Computed values

PBEsol run on NiRu in P4/mmm finished: phonon-limited resistivity at 300 K = 10.5 μΩ cm
PBEsol run on WMoCSi in P3m1 finished: resistivity times mean free path, ρλ (mean over directions) = 15.44 10⁻¹⁶ Ω m², resistivity times mean free path, ρλ (in the basal plane) = 19.09 10⁻¹⁶ Ω m², resistivity times mean free path, ρλ (along c) = 11.17 10⁻¹⁶ Ω m², Poisson's ratio (Hill average) = 0.253, longitudinal speed of sound in a polycrystal = 6.917 km/s, transverse speed of sound in a polycrystal = 3.979 km/s
PBE0@PBE run on brucite MgH2O2 in P-3m1, [11-20]–[1-100] shear strain: +3.6% finished: calculated band gap = 7.21 eV
PBEsol run on ZnSiN2 in R3m, -4.5% biaxial strain parallel to (0001) finished: calculated band gap = 0.67 eV
r²SCAN run on HfZrN2 in P4/mmm finished: formation energy = -1.91 eV per atom
PBEsol run on scheelite-type BaMoO4, at p = 6 GPa finished: volume = 15.1 Å³ per atom; vs lab value: BaMoO4 (I41/a) at ambient pressure: volume 16.67 Å³/atom (298 K, diffraction)
PBEsol run on O3-type NaCoO2, -0.5% biaxial strain parallel to (0001) finished: energy relative to the unstrained cell = 0.653 meV/atom, mean in-plane stress, positive in tension = -1.896 GPa
PBEsol run on cubic AlAs, [001] axis strained uniaxially by +1.5% finished: longitudinal speed of sound in a polycrystal = 5.792 km/s, transverse speed of sound in a polycrystal = 3.276 km/s, elastic Debye temperature = 381.4 K; vs lab value: unstrained AlAs (F-43m): longitudinal speed of sound 5.7 km/s (approximate, derived from GaAs/AlAs superlattice line frequencies with elastic model, along growth axis, Raman folded acoustic phonons); unstrained AlAs (cubic, F-43m): Debye temperature 417 K (300 K)